Benchmark for Li2C5O5·2H2O (C2/c)

Volume
- lab: 10.04 Å³/atom (293 K, diffraction)
- calculated, r2SCAN+rVV10: 9.59 Å³/atom